Computed values

wurtzite AlN [P6$_{3}$mc] was studied in DFT-PBE, where its V/N equals 11 Å^3/atom. Experiment gives AlN (P63mc) a volume of 10.43 Å³/atom (diffraction).
Within PBE+D3, theta-Al$_{2}$O$_{3}$ (-3% biaxial strain in the (001) plane, other dimensions held) is found to have an effective mass of electrons of 0.41 m_0.
NaCuSe [P4/nmm] was studied in DFT-PBEsol, where its elastic stiffness coefficient c$_{44}$ equals 21.67 GPa, its isotropic Poisson ratio (VRH) equals 0.288, its aggregate compressional wave velocity V$_{P}$ equals 3.904 km/s, its isotropic aggregate V$_{S}$ equals 2.129 km/s and its θ$_{D}$ from elastic constants equals 267.8 K.
CoCu2 [P-3m1] (on the lattice of PtCu2) was studied in DFT-PBE, where its calculated energy band gap equals 0.0 eV.
O$_{4}$TiV [Cmmm] (-1.2% biaxial strain in the (100) plane) was studied in DFT (LDA), where its DOS within ~0.2 eV of E$_{F}$ equals 0.457 states/eV per atom, its degree of spin polarisation around E$_{F}$ equals 91.73 % and its highest spin magnetic moment among all atomic sites equals 0.980 μB.
Within DFT-PBEsol, PdRuSi [P-62m] is found to have a DOS within ~0.2 eV of E$_{F}$ of 0.921 states/eV per atom, a degree of spin polarisation around E$_{F}$ of -7.05 % and a highest spin magnetic moment among all atomic sites of 0.180 μB.
Li4AgI5 [R-3m] was studied in DFT-r2SCAN, where its hole effective mass (harmonic mean over directions) equals 1.015 m_0.
Ga$_{2}$N$_{5}$Sc$_{2}$Y [Imm2] (+0.8% uniaxial strain along [001]) was studied in DFT (LDA), where its calculated energy band gap equals 0.7 eV.